DFT results

- Hf3Ge2 in P4/mbm, +2.4% strain applied along the [110] axis: PET-MAD-S 1.6 (machine-learned potential) volume per atom 18.8 Å³/atom
- Sc2GeHfO7 in Cm: MACE-MPA-0 (machine-learned potential) volume per atom 13.9 Å³/atom
- H2MnFeO4 in Pmc21: PBEsol volume per atom 8.0 Å³/atom
- Pd3Cu3Sn2 in R-3m, pressurized to 16 GPa: PET-MAD-S 1.6 (machine-learned potential) volume per atom 13.6 Å³/atom
- low quartz (SiO2), +0.75% strain applied along the [0001] axis: BKS (force field) volume per atom 12.8 Å³/atom; vs experiment: unstrained SiO2 (P3221): volume 12.54 Å³/atom (diffraction)
- Li2CdSb in Fm-3m: PET-MAD-S 1.6 (machine-learned potential) volume per atom 19.4 Å³/atom
- HfZrPt3Ni3 in P63/mmc: PBE volume per atom 14.9 Å³/atom
- cubic perovskite SrNbO3 in Pm-3m: PET-MAD-S 1.6 (machine-learned potential) volume per atom 13.2 Å³/atom; vs experiment: SrNbO3 (Pnma): volume 13.07 Å³/atom (diffraction)
- Ni3Cu3Sn2 in Amm2: PBE volume per atom 13.7 Å³/atom
- ordered Si0.5Ge0.5 in Pm: PBE volume per atom 21.9 Å³/atom
- Ti3VSi4 in Pmmm: PW91 volume per atom 14.3 Å³/atom
- SnGeSi2O8 in Pm, -0.75% (100) biaxial strain: r2SCAN volume per atom 9.1 Å³/atom
- Mg3SeTe2 in Imm2: PBEsol volume per atom 30.8 Å³/atom
- simple cubic Bi: r2SCAN volume per atom 34.3 Å³/atom; vs experiment: Bi (R-3m): volume 34.99 Å³/atom (4 K, diffraction)
- LuSc5Ta2O14 in C2, +1.2% (001) biaxial strain: PET-MAD-S 1.6+D3(BJ) (machine-learned potential) volume per atom 11.7 Å³/atom
- La2PbSnO6 in R-3, +1% (0001) biaxial strain: PBEsol volume per atom 16.1 Å³/atom
- Sn3Ta3C4Ge2 in P3m1: LDA volume per atom 17.5 Å³/atom
- Cu3AsS4 in Pmn2_1, +1.5% (001) biaxial strain: PBEsol volume per atom 18.1 Å³/atom; vs experiment: unstrained Cu3AsS4 (Pmn21): volume 18.46 Å³/atom (diffraction)
- InGaAsSb in R3m: optB88-vdW volume per atom 30.6 Å³/atom
- BaTi2SnO6 in Fm-3m: PBEsol volume per atom 12.2 Å³/atom
- Ta6PbSn in Pm-3: PBE volume per atom 19.1 Å³/atom
- Co3NiSi8 in C2/m: PBEsol volume per atom 12.6 Å³/atom
- 3C-SiC in F-43m: r2SCAN volume per atom 10.3 Å³/atom; vs experiment: volume 10.35 Å³/atom (diffraction)
- B2 ErZn in Pm-3m, -1% uniaxial strain along [110]: r²SCAN+D4 volume per atom 21.5 Å³/atom
- GaSe in P6_3/mmc, +1% (11-20) biaxial strain: PET-OMAD-S (machine-learned potential) volume per atom 20.7 Å³/atom; vs experiment: unstrained GaSe (P-6m2): volume 24.14 Å³/atom (diffraction)
- hexagonal Co2Ge in P6_3/mmc: PET-MAD-S 1.6 (machine-learned potential) volume per atom 11.1 Å³/atom
- SnSi5 in P2_1/m, -2% (001) biaxial strain: PET-MAD-S 1.6 (machine-learned potential) volume per atom 21.7 Å³/atom
- Sc3Ga2AlN6 in P3m1, -1.5% (0001) biaxial strain: PBE volume per atom 12.8 Å³/atom
- ordered Ge0.75Si0.25 in C2/m, -1% (001) biaxial strain: PBEsol volume per atom 21.9 Å³/atom
- Zr2VRu3Si3 in Amm2: PET-OMat-S (machine-learned potential) volume per atom 15.3 Å³/atom
- Sc2GaAlO6 in P-6m2, pressurized to 12 GPa: PET-OMAD-S (machine-learned potential) volume per atom 10.1 Å³/atom
- WS3 in Pm-3m, -2.4% (111) biaxial strain: rev-vdW-DF2 volume per atom 24.9 Å³/atom